DFT results

CaCl2-type GeO2 (Pnnm), neutral O vacancy, under -1% of biaxial strain in the (100) plane, 24-atom cell / PBEsol / theoretical largest energy gap near the Fermi level 1.468 eV / theoretical E_gap (HOMO-LUMO) 1.468 eV; vs measured: undoped GeO2 (rutile, P42/mnm): band gap 4.68 eV (10 K, optical absorption)
cobalt (#225), (001) face, 5.2 Å film / rev-vdW-DF2 / vacuum work function 5.0 eV; vs measured: Co (fcc, Fm-3m): work function 5 eV
SnSi₂ (#156), (11-20) face, 4.1 Å film, hydrogen-capped / PBE / valence band maximum below the vacuum level 5.1 eV
VZrCN (P3m1), P substituting for N, 11.1% P / PBEsol / density of states N(E) averaged over approximately EF ± 0.4 eV 0.650 states/eV per atom / total magnetization of the cell 0.001 μB / maximum atom-resolved spin moment 0.000 μB